* fluorite ceric oxide: RPBE computed minimum direct energy gap 1.91 eV; vs experiment: smallest direct gap 3.37 eV (fluorite, powder, diffuse reflectance)
* barium yttrium indium selenide Ba2YInSe5 (Cmc2_1), geometry from r2SCAN plus rVV10 nonlocal correlation: LC-ωPBE computed minimum direct energy gap 6.62 eV; vs experiment: band gap 2.31 eV (powder, diffuse reflectance)